{"formula": "Ag2B2Te2SSe", "sg": "C2", "xc": "hybrid DFT (HSE06)", "formation energy [eV per atom]": -0.1}
{"formula": "hafnium tin sulfide Hf2SnS6", "sg": "C2/m", "xc": "SevenNet-l3i5+D3(BJ) (machine-learned potential)", "formation energy [eV per atom]": -1.3}
{"formula": "MoPt3Cu2 intermetallic", "sg": "P4/mmm", "xc": "PET-MAD-S 1.6 (machine-learned potential)", "formation energy [eV per atom]": -0.3}
{"formula": "calcium gold copper phosphide Ca2AuCuP2", "sg": "P-6m2", "xc": "r2SCAN+SOC", "formation energy [eV per atom]": -1.0}
{"formula": "Au5Ag intermetallic", "sg": "P-62m", "xc": "hybrid DFT (HSE06)", "remark": "doubtful: it includes the strain energy of another functional's geometry", "formation energy [eV per atom]": 0.0}
{"formula": "barium bismuth oxide BaBi2O6", "sg": "P-31m", "xc": "SevenNet-0 (machine-learned potential)", "formation energy [eV per atom]": -1.4}
{"formula": "TaSnPtS6", "sg": "Cm", "xc": "hybrid DFT (HSE06)", "remark": "doubtful: it includes the strain energy of another functional's geometry", "formation energy [eV per atom]": -0.6}
{"formula": "Ti3Mo5 intermetallic", "sg": "Amm2", "xc": "DFT (r2SCAN)", "formation energy [eV per atom]": -0.1}
{"formula": "scandium aluminum silver selenide Sc2Al3AgSe8", "sg": "Imm2", "xc": "rev-vdW-DF2", "formation energy [eV per atom]": -1.1}
{"formula": "InGa3Sb3As", "sg": "Pmm2", "xc": "hybrid DFT (HSE06)", "formation energy [eV per atom]": -0.3}
{"formula": "Ca4Au intermetallic", "sg": "Pm-3m", "xc": "DFT (LDA)", "remark": "doubtful: it includes the strain energy of another functional's geometry", "formation energy [eV per atom]": -0.3}
{"formula": "V5RhGa2 intermetallic", "sg": "P-4m2", "xc": "r2SCAN+SOC", "formation energy [eV per atom]": -0.4}
{"formula": "CsNaPdH2", "sg": "R3m", "xc": "hybrid DFT (HSE06)", "formation energy [eV per atom]": -0.2}
{"formula": "LiMg3Zn6Al2 intermetallic", "sg": "R3m", "xc": "DFT (r2SCAN)", "formation energy [eV per atom]": -0.1}
{"formula": "iridium germanide IrGe", "sg": "P4/nmm", "observed": "IrGe (Pnma): formation enthalpy -66.21 kJ/mol (direct synthesis calorimetry)", "xc": "r2SCAN+rVV10", "formation energy [eV per atom]": 0.0}
{"formula": "HHgCl3", "sg": "P-1", "xc": "r2SCAN+D4", "formation energy [eV per atom]": -0.7}